Q: What does hybrid DFT (HSE06) give for monoclinic Au$_6$Sn$_5$ in C2/c, no. 15 (remark: doubtful: it includes the strain energy of another functional's geometry)?
A: The formation enthalpy is -0.1 eV/atom.

Q: What does DFT (r2SCAN) give for orthorhombic IrCu$_4$ in Immm, no. 71?
A: The electronic DOS in a window of about ±0.2 eV centered on the Fermi energy is 0.548 states/eV per atom.

Q: What does DFT (PBEsol) give for monoclinic CaPbAl$_2$O$_5$ in Cm, no. 8?
A: The atomic volume is 12 Å³ per atom.

Q: What does DFT (PBEsol) give for rhombohedral FrCrF$_6$ in R$\bar{3}$m, no. 166 (↑↓↑↓ spin stacking of (10$\bar{1}$0) planes) (remark: doubtful: the average over energy may be far from the value at the Fermi level itself, and can even change the other way)?
A: The electronic DOS in a window of about ±0.4 eV centered on the Fermi energy is 0.526 states/eV per atom.

Q: What does AM05 give for fcc iridium in Fm$\bar{3}$m, no. 225?
A: The electronic DOS in a window of about ±0.2 eV centered on the Fermi energy is 0.909 states/eV per atom and the mean magnitude of the group velocity on the Fermi surface is 7.955 10⁵ m/s.

Task: estimate the DFT (PBEsol) result for monoclinic strontium monoaluminate in P2$_1$/m, no. 11 (remark: doubtful).
Answer: reciprocal of the direction-averaged inverse hole effective mass 1.029 mₑ

Q: What does DFT (PBEsol) give for triclinic ordered Al$_{0.75}$In$_{0.25}$PS$_3$Se in P1, no. 1 (at the lattice parameters of Al$_3$GaP$_4$S$_{12}$Se$_4$)?
A: The CBM effective mass is 0.70 mₑ.

Q: What does PET-OMat-S (machine-learned potential) give for Co6Cu3AlIn2 in C2/m?
A: The lowest zone-centre optic mode frequency (negative when imaginary) is 71.09 cm⁻¹.

Q: What does DFT (PBEsol) give for monoclinic FeCoPd$_4$Ni$_5$ in Cm, no. 8 (-1.5% (001) biaxial strain)?
A: The electronic DOS in a window of about ±0.4 eV centered on the Fermi energy is 1.121 states/eV per atom, the spin polarisation of the electronic states near the Fermi level is -55.22 %, the largest single-site spin moment (m$_{max}$) is 2.902 Bohr magnetons, the ΔE vs. the undeformed cell is 5.483 meV/atom and the average in-plane stress (tensile positive) is -4.899 GPa.

Task: estimate the r²SCAN+rVV10 result for L10 PtFe in P4/mmm (+1.6% biaxial strain in the (001) plane) (remark: not the ground state).
Answer: atomic volume 14 Å³ per atom
In the lab, unstrained PtFe (P4/mmm) shows a volume of 13.80 Å³/atom (diffraction).

Q: What does DFT (r2SCAN) give for monoclinic BaBiO3 in C2/m (-3% uniaxial strain along [001])?
A: The atomic volume is 16 Å³ per atom.
Measurements on unstrained BaBiO3 (C2/m) find a volume of 16.35 Å³/atom (diffraction).

Task: estimate the DFT (r2SCAN) result for rhombohedral Ti$_2$NbCo$_6$Ni$_3$ in R3m, no. 160.
Answer: lattice parameter a 5.075 Å, c 18.44 Å, volumetric mass density 8.701 g/cc, average nearest-neighbor distance 2.443 Å, shortest bond length from Ti to its first coordination sphere 2.477 Å and first-shell Ti bond distance (max.) 2.605 Å

Q: What does DFT (LDA) give for orthorhombic Nb$_6$MoPd in Cmmm, no. 65 (at 12 GPa)?
A: The electronic DOS in a window of about ±0.2 eV centered on the Fermi energy is 0.782 states/eV per atom.

Task: estimate the SOGGA result for monoclinic ordered Sb$_3$Te$_{0.5}$Se$_{1.5}$ in Pm, no. 6 ((100) in-plane biaxial strain of +3.6%, no out-of-plane cell relaxation).
Answer: electronic DOS in a window of about ±0.2 eV centered on the Fermi energy 0.414 states/eV per atom, ΔE vs. the undeformed cell 20.11 meV/atom and average in-plane stress (tensile positive) 3.070 GPa

Task: estimate the DFT (PBEsol) result for BaZnO2 in P3121.
Answer: reciprocal of the direction-averaged inverse hole effective mass 2.420 mₑ

Task: estimate the DD-RSH-CAM result for triclinic C$_2$Cl$_{16}$Si$_6$ in P$\bar{1}$, no. 2 (at 1.5 GPa).
Answer: calculated band gap 7.6 eV

Q: What does TASK give for monoclinic VPtS$_4$ in Cm, no. 8 (up-up-down magnetic order)?
A: The magnetization M is 0.1 Bohr magnetons per atom.

Q: What does mBEEF give for L12 TiPd$_3$ in Pm$\bar{3}$m, no. 221 (+2.4% (111) biaxial strain)?
A: The ΔE vs. the undeformed cell is 18.64 meV/atom and the average in-plane stress (tensile positive) is 8.417 GPa.

Task: estimate the HSE12+SOC result for fcc Ar in Fm-3m.
Answer: calculated band gap 10.6 eV
Experimentally, Ar (Fm-3m) has a band gap of 14.2 eV (exciton series limit in absorption and reflection).

Task: estimate the AM05 result for trigonal PtCu$_3$Al$_6$ in P3m1, no. 156 (-1.2% (0001) biaxial strain).
Answer: electronic DOS in a window of about ±0.2 eV centered on the Fermi energy 0.277 states/eV per atom

Q: What does SevenNet-0 (machine-learned potential) give for hexagonal Ti$_6$ZnBi$_2$ in P$\bar{6}$2m, no. 189?
A: The Voigt–Reuss–Hill shear modulus is 28.75 GPa, the Young's modulus E in the Hill approximation is 79.38 GPa, the C$_{11}$ is 156.1 GPa, the C$_{12}$ is 98.85 GPa, the C$_{13}$ is 98.83 GPa and the C$_{33}$ is 113.7 GPa.

Q: What does HISS+SOC give for triclinic C$_{24}$H$_{15}$BiF$_6$O$_8$S$_8$ in P$\bar{1}$, no. 2?
A: The calculated band gap is 0.8 eV.

Q: What does DFT (r2SCAN) give for monoclinic tristrontium dinitride in C2/m, no. 12?
A: The reciprocal of the direction-averaged inverse hole effective mass is 1.459 mₑ.

Task: estimate the DFT (PBEsol) result for orthorhombic TiIr$_2$ in Pnma, no. 62 (remark: without LO-TO splitting).
Answer: highest-frequency Γ mode without LO–TO splitting 285 cm⁻¹

Q: What does AM05 give for monoclinic Pb$_3$S$_2$Te in C2/m, no. 12 (Immm configuration) (remark: doubtful: it includes the strain energy of another functional's geometry)?
A: The energy difference ΔE with respect to the C2/c ordered configuration is 2.799 meV/atom.

Q: What does MACE-MPA-0 (machine-learned potential) give for CuFe3PtNi in Pm?
A: The Voigt–Reuss–Hill shear modulus is 63.09 GPa, the Young's modulus E in the Hill approximation is 168.3 GPa, the Poisson's ratio (Voigt–Reuss–Hill average) is 0.334, the v$_L$ (polycrystal) is 4.885 km s⁻¹, the transverse sound velocity v$_t$ of the polycrystalline aggregate is 2.438 km s⁻¹ and the θ$_D$^el is 349.6 K.

Task: estimate the DFT (r2SCAN) result for trigonal MgLaCu$_2$Sb$_2$ in P$\bar{3}$m1, no. 164.
Answer: electronic DOS in a window of about ±0.2 eV centered on the Fermi energy 0.348 states/eV per atom

Task: estimate the DFT (PBEsol) result for cotunnite-type CaH2 in Pnma.
Answer: atomic volume 11 Å³ per atom
As measured, CaH2 (Pnma) has a volume of 12.25 Å³/atom (150 K, diffraction).

Task: estimate the vdW-DF-C09 result for rhombohedral Sb$_4$Te$_3$ in R$\bar{3}$m, no. 166 (remark: doubtful: it includes the strain energy of another functional's geometry).
Answer: formation enthalpy -0.1 eV/atom

Q: What does EAM (force field) give for monoclinic Ag$_7$Pt in C2/m, no. 12 (remark: without LO-TO splitting)?
A: The highest-frequency Γ mode without LO–TO splitting is 184 cm⁻¹.

Task: estimate the DFT (PBEsol) result for tetragonal Pr$_2$Ti$_2$O$_5$S$_2$ in I4/mmm, no. 139.
Answer: magnetization M 0.4 Bohr magnetons per atom

Q: What does OFR2 give for rhombohedral ordered Zr$_{0.5}$Ti$_{0.5}$PtSi in R3m, no. 160?
A: The formation enthalpy is -1.0 eV/atom.